First-principles data

crystal	space group	case	theory	volume [A^3/atom]	lab value
C5Si7	P3m1	-	GFN1-xTB (tight binding)	12.9	-
PdNiSi2	P4mm	at 1.5 GPa	DFT-PBEsol	12.6	-
GeSc2Se2Te2	I-4m2	+1.6% biaxial strain in the (001) plane	SevenNet-l3i5 (machine-learned potential)	27.4	-
LuZn3PAs2	P-6m2	-0.5% uniaxial strain along [0001]	PET-OMAD-S (machine-learned potential)	24.4	-
SbSn2	P2	-	PET-MAD-S 1.6 (machine-learned potential)	28.1	-
Hf2ZrCN2	C2/m	C2/m order	PET-OMAD-S (machine-learned potential)	11.8	-
BaAl4	I4/mmm	-	DFT-PBEsol	23.1	-
1T-TaSe2	P-3m1	-	rev-vdW-DF2	21.8	TaSe2 (P63/mmc): volume = 21.67 Å³/atom (diffraction)
LaNiZnSi	Cmmm	-	DFT-PBE	19.1	-
Ni2Ga	P6_3/mmc	-	DFT-PBEsol	11.4	-
wurtzite cadmium selenide	P6_3mc	-1.5% uniaxial strain along [11-20]	DFT (LDA)	27.2	unstrained CdSe (P63mc): volume = 28.05 Å³/atom (diffraction)
K2PbO3	Cmcm	-	DFT-PBEsol	18.6	K2PbO3 (P63/mcm): volume = 15.87 Å³/atom (diffraction)
Ti3SeS2	P-6m2	+0.5% uniaxial strain along [0001]	PET-OMat-S (machine-learned potential)	15.7	-
NaH	Fm-3m	-0.5% biaxial strain in the (001) plane	DFT (LDA)	12.6	unstrained NaH (Fm-3m): volume = 14.53 Å³/atom (diffraction)
RbSr2AsI2	P-6m2	-	DFT-PBEsol	38.2	-
ordered TlGeCl1.5Br1.5	P-4m2	-	DFT (LDA)	27.9	-
In7P5As2	R3m	-	DFT-PBEsol	26.2	-
ordered IrSi0.25Ge0.75	Cm	-	r2SCAN+rVV10	15.8	-
Mg4GdZn8	C2/m	-	PBE+U	18.2	-
ordered CGe0.5Si0.5	C2/m	-	vdW-DF-cx	12.2	-
TaVN2	P-6	-1% biaxial strain in the (0001) plane	PET-OMAD-S (machine-learned potential)	10.2	-
LiRh2As	Fm-3m	-	optB88-vdW	13.1	-
AgCuAl2	P4mm	-	rev-vdW-DF2	15.3	-
TaSiC2	P3m1	-	DFT-PBE	12.4	-